Calculated properties

| Formula | Symmetry | System | Functional | Remark | Result | experiment |
|---|---|---|---|---|---|---|
| WBa₂TeO₈ | I-4, no. 82 | - | DFT (PBE) | - | average electron effective mass 1.01 m_e | - |
| LiO₄I | I4₁/a, no. 88 | two-dimensional (2D) nanosheet, 2 layers thick | r2SCAN+D4 | - | calculated smallest direct gap 2.550 eV | - |
| ordered Ge₀.₇₅Si₀.₂₅ | R3m, no. 160 | antimony-on-germanium substitution (next to 4 Ge), 1 of 21 replaced | DFT (PBE) | doubtful | substitutional energy 0.79 eV | - |
| ZrMoIr2Si2 | Pmn21 | - | MACE-MPA-0 (machine-learned potential) | - | lowest Γ-point phonon frequency excluding acoustic modes (imaginary reported as negative) 79.01 cm^-1 | - |
| 2H-stannic sulfide | - | two-dimensional (2D) nanosheet, 2 layers thick | PBE+D3(BJ) | - | CBM depth below vacuum 5.20 eV | SnS2 (P-3m1): electron affinity 4.24 eV |
| GaInSeTe | P3m1, no. 156 | - | PBE+D3(BJ) | - | unit-cell edge length a 4.056 Å; c-axis lattice parameter 16.57 Å; crystallographic density Dx 5.501 g/cc; average nearest-neighbor distance ⟨dNN⟩ 2.643 Å; avg. interlayer spacing 8.286 Å | - |
| molybdenum monophosphide (MoP) | P-6m2, no. 187 | (11-20) surface plane, thickness t = 4.9 Å | DFT (PBE) | doubtful | DOS within ~0.2 eV of EF 0.388 states/eV per atom | - |
| zinc orthosilicate (Zn₂SiO₄) | I-42d, no. 122 | neutral oxygen vacancy defect, relative to the pure elements, supercell of 28 atoms | SevenNet-l3i5 (machine-learned potential) | - | defect formation energy 5.18 eV | - |
| AlInAsSb | P3m1, no. 156 | - | SevenNet-0 (machine-learned potential) | - | E_f -0.22 eV/atom | - |
| BiSbSe₃ | C2/m, no. 12 | two-dimensional (2D) nanosheet, 1 ML | DFT (LDA) | - | ionization energy 5.89 eV | - |
| ordered Zr₀.₅Ti₀.₅N | P4/mmm, no. 123 | (110) surface plane, thickness t = 8.8 Å | DFT (PBE) | doubtful: it includes the strain energy of another functional's geometry | E_surf 1.22 J/m2 | - |
| Au3In | Pmmn | (100) surface, 4.7 Å film | PBE+D3(BJ) | - | E_vac − EF 4.53 eV | - |
| titanium tin oxide TiSnO₄ | I-4m2, no. 119 | (100) surface plane, thickness t = 5.8 Å | DFT (PBEsol) | - | ionization energy 6.44 eV | - |
| GeSiN₂O | P2₁, no. 4 | boron-on-silicon substitution, x_B = 25% | DFT (PBE) | - | calculated largest energy gap near the Fermi level 3.499 eV; calculated energy of the lowest unoccupied state relative to the highest occupied state 0.000 eV | - |
| hexagonal diamond Si | P63/mmc | (11-20) surface, 5.7 Å film, hydrogen-capped | DFT (PBEsol) | - | γ (relative to bulk and molecular H₂) 0.195 J/m2 | - |
| tungstic oxide (WO₃) | Im-3, no. 204 | niobium-on-tungsten substitution, 1 of 8 replaced | DFT (PBEsol) | doubtful: it includes the strain energy of another functional's geometry | substitutional energy -0.05 eV | - |
| orthorhombic perovskite barium zirconium trisulfide | - | - | DFT (r2SCAN) | - | calculated band gap 1.35 eV | band gap 1.78 eV (powder, diffuse reflectance) |
| LiMg | Amm2 | neutral Mg vacancy, under -1.5% of biaxial strain in the (10-10) plane, 32-atom cell, Li-rich | DFT (PBE) | - | defect formation energy 0.72 eV | - |
| hexagonal tantalum heminitride | P-31m, no. 162 | neutral nitrogen vacancy defect (site 1 of 2), Ta-rich limit, 27-atom supercell | DFT (LDA) | doubtful: it includes the strain energy of another functional's geometry | defect formation energy 0.54 eV | - |
| titanium disulphide (TiS₂) | P-3m1, no. 164 | - | DFT (LDA) | - | DOS within ~0.4 eV of EF 0.232 states/eV per atom | - |
| RuNi2Al3 | Cmmm | - | DFT (PBEsol) | - | DOS within ~0.2 eV of EF 0.456 states/eV per atom; Hill shear modulus 78.18 GPa; Hill-averaged Young's modulus 206.0 GPa; isotropic Poisson ratio (VRH) 0.317; polycrystalline longitudinal sound velocity 6.574 km s⁻¹; transverse sound velocity vt of the polycrystalline aggregate 3.401 km s⁻¹ | - |
| Ba2HfZrO6 | P4/mmm | - | DFT (PBE) | - | unit-cell edge length a 4.218 Å; c-axis lattice parameter 8.438 Å | - |
| ordered GaAs₀.₅Sb₀.₅ | P3m1, no. 156 | tellurium-on-antimony substitution, 1 of 9 replaced | DFT (PBEsol) | - | calculated energy of the lowest unoccupied state relative to the highest occupied state 0.000 eV | - |
| L10 NiCu | P4/mmm | (110) surface, 14.0 Å film | DFT (PBE) | - | E_surf 2.16 J/m2 | - |
| thorium scandium arsenide ThScAs₂ | P4/mmm, no. 123 | - | DFT (PBEsol) | doubtful | DOS within ~0.4 eV of EF 0.468 states/eV per atom | - |
| NbSiAs | P4/nmm, no. 129 | (100) surface plane, thickness t = 5.2 Å | DFT (PBEsol) | - | E_surf 2.19 J/m2 | - |
| ordered Mg₀.₂Zn₀.₈S | R3m, no. 160 | (11-20) surface plane, thickness t = 7.8 Å | DFT (LDA) | - | ionization energy 6.28 eV | - |
| Pd-Zn-Al compound PdZnAl₄ | R-3m, no. 166 | neutral zinc antisite on the palladium site, 24-site supercell | DFT (PBEsol) | - | DOS within ~0.4 eV of EF 0.307 states/eV per atom | - |
| rutile tin(IV) oxide | P4₂/mnm, no. 136 | (100) surface plane, thickness t = 7.2 Å | DFT (PBEsol) | - | E_surf 1.30 J/m2 | - |
| Fe2CoNi | Imm2 | - | PET-OMat-S (machine-learned potential) | without LO-TO splitting | highest-frequency Γ mode without LO–TO splitting 297 cm^-1 | - |
| manganese cobalt sulfide MnCoS₂ | P-3m1, no. 164 | - | PET-OMat-S (machine-learned potential) | - | elastic stiffness constant C44 41.54 GPa; isotropic Poisson ratio (VRH) 0.174; polycrystalline longitudinal sound velocity 4.750 km s⁻¹; transverse sound velocity vt of the polycrystalline aggregate 2.983 km s⁻¹; elastic Debye temperature θD 406.1 K | - |
| CdZnCl4 | P2/m | sheet, 2 layers | PBE+D3(BJ) | - | ionization energy 7.84 eV | - |